Computed values

| formula | space group | theory | bulk modulus [GPa] | expt. |
|---|---|---|---|---|
| Ti3Al | I4/mmm | r2SCAN | 119 | Ti3Al (P63/mmc): bulk modulus = 113 GPa |
| Co2Ni3Ag | P4/mmm | PBEsol | 200 | - |
| FeAuNi | I4mm | HSE06 | 126 | - |
| Mo3Te5Se | R3 | r²SCAN+rVV10 | 38 | - |
| Cs2Li3AgCl4I2 | P1 | PBEsol | 9 | - |
| PdPt2Bi2 | R-3m | PBEsol | 128 | - |
| Ti3Mo3PdAl | R3 | EAM (force field) | 162 | - |
| W2ZrTiN4 | P3m1 | PET-OMAD-S (machine-learned potential) | 290 | - |
| Au6SnSb | Fm-3m | PBEsol | 131 | - |
| CsGaBr3 | C2/m | PET-OMat-S (machine-learned potential) | 5 | - |
| MoPbO2 | C2/m | rVV10 | 91 | - |
| CoIn2 | P4/mmm | PET-OMat-S (machine-learned potential) | 89 | - |